In the lab, In2O3 (Ia-3) shows a band gap of 2.8 eV (cubic, direct). At the HSE06 level, bixbyite In₂O₃ (Ia3̄, No. 206) shows a computed smallest direct gap of 2.572 eV.
At the GW (G0W0@HSE06) level, C₆H₈Te₄ (P1, No. 1) (at p = 4 GPa) shows a computed smallest direct gap of 1.527 eV.
At the RS-DDH level, Sr₃BaO₈ (Fmmm, No. 69) (under uniaxial strain of -1% in the [001] direction) shows a computed smallest direct gap of 5.348 eV.
At the TM level, Cd₃S₂Se (P6₃mc, No. 186) (at p = 2 GPa) shows a computed smallest direct gap of 1.025 eV.
According to HSE06, Al₆Si₅ (R3̄c, No. 167) (at the lattice parameters of Al₆Ge₅) has a computed smallest direct gap of 1.183 eV.
According to LDA, Na4K2I5Cl (C2/m) has a computed smallest direct gap of 3.175 eV.
At the rVV10 level, C₂₀H₈S₂ (P2₁/c, No. 14) (at p = 6 GPa) shows a computed smallest direct gap of 1.814 eV.
According to r²SCAN, a 2D sheet of AlSe (-2% equibiaxial in-plane strain) has a computed smallest direct gap of 3.064 eV.
At the GGA-PBEsol level, BiLaO₃ (P3̄m1, No. 164) (at the lattice parameters of YBiO₃) shows a computed smallest direct gap of 2.667 eV.
At the DD-r2SCANH level, Bi₂SrO₆ (P3̄1m, No. 162) (under uniaxial strain of +1% in the [112̄0] direction) shows a computed smallest direct gap of 3.553 eV and a median energy of the optical transitions of 9.516 eV.
According to rVV10, C5H5FBrN (P21/m) (at 1.5 GPa) has a computed smallest direct gap of 2.240 eV.
According to r²SCAN, Zr₃HfS₈ (P4̄m2, No. 115) has a computed smallest direct gap of 1.188 eV.
According to r2SCAN0, Hg₂Cd₂MgTe₅ (Imm2, No. 44) ((001) in-plane biaxial strain of +4.5%) has a computed smallest direct gap of 1.438 eV.
At the r2SCANh level, C₄H₅NO₃ (P2₁2₁2₁, No. 19) (at p = 2 GPa) shows a computed smallest direct gap of 5.456 eV.
According to evGW0@PBEsol, InAlAs2 (P3m1) (on the lattice of GaAlAs2) has a computed smallest direct gap of 1.477 eV.
According to HSE06, Al₇P₄Sb₃ (R3, No. 146) ((112̄0) in-plane biaxial strain of -2%) has a computed smallest direct gap of 2.061 eV, a hole mass (harmonic mean over directions) of 0.334 m_e, an energy relative to the unstrained cell of 9.242 meV/atom and a mean in-plane stress, positive in tension of -3.118 GPa.
At the DD-r2SCANH level, Zr₆Ag₇F₃₁ (R3̄, No. 148) (under uniaxial strain of +1% in the [112̄0] direction) shows a computed smallest direct gap of 6.779 eV.
According to DD-RSH-CAM, C₂H₁₄F₄O₅SZr (P1̄, No. 2) has a computed smallest direct gap of 9.102 eV.
At the evGW0@PBEsol level, C₁₄H₄Se₁₂ (P1̄, No. 2) shows a computed smallest direct gap of 2.293 eV.
Experimentally, unstrained AlP (F-43m) has a smallest direct gap of 3.62 eV (experimental value from Madelung's handbook). According to LDA, wurtzite AlP (P63mc) (-2.25% biaxial strain in the (0001) plane) has a computed smallest direct gap of 2.713 eV.
At the rVV10 level, C2N2Te3 (Pnma) (at 0.5 GPa) shows a computed smallest direct gap of 1.254 eV.
Experiment gives Cs2SnBr4I2 (alloy, Fm-3m) a band gap of 1.63 eV (film, from diffuse reflectance spectra). According to SCAN, Cs2SnBr4I2 (I4/mmm) (on the lattice of Cs2SnCl4I2) has a computed smallest direct gap of 0.819 eV.
Experimentally, Sb2O3 (orthorhombic, Pccn) has an optical gap of 3.3 eV. At the optB88-vdW level, Sb₂O₃ (P2₁/c, No. 14) (remark: doubtful: it relaxed to a cell whose proportions differ from the given one's by over 8%) shows a computed smallest direct gap of 2.193 eV.
At the DSH level, H₈P₂ClF (F4̄3m, No. 216) shows a computed smallest direct gap of 7.896 eV.